According to r²SCAN, CsKCl2O8 (P21/m) has a mean atomic volume of 17.5 Å³/atom. At the r²SCAN level, AlSrGe (P-6m2) shows a mean atomic volume of 25.4 Å³/atom. Experiment gives Sr2PbO4 (Pbam) a volume of 15.47 Å³/atom (diffraction). At the r²SCAN level, strontium orthoplumbate (Sr2PbO4) (Pbam) shows a mean atomic volume of 15.7 Å³/atom. At the r²SCAN level, Hf4S (P2/c) shows a mean atomic volume of 21.1 Å³/atom. When Ga2Ba4O7 (P21/c) is measured, the volume is 17.47 Å³/atom (diffraction). At the r²SCAN level, Ga2Ba4O7 (P21/c) shows a mean atomic volume of 17.5 Å³/atom. At the r²SCAN level, ScZrTi2As2 (I4mm) shows a mean atomic volume of 17.8 Å³/atom. At the r²SCAN+rVV10 level, gold(III) sulfide (Au2S3) (C2) shows a mean atomic volume of 25.3 Å³/atom. According to r²SCAN+U, V3K2O8 fresnoite has a mean atomic volume of 16.0 Å³/atom. According to r²SCAN+U, MnMg3O4 (I4/mmm) has a mean atomic volume of 9.8 Å³/atom. At the r²SCAN+rVV10 level, Na2VS2F (P-3m1) shows a mean atomic volume of 15.9 Å³/atom. At the r²SCAN level, Ta3ZrC4 (I4/mmm) shows a mean atomic volume of 11.5 Å³/atom. At the r²SCAN level, Al2La3O7 (I4/mmm) shows a mean atomic volume of 12.0 Å³/atom.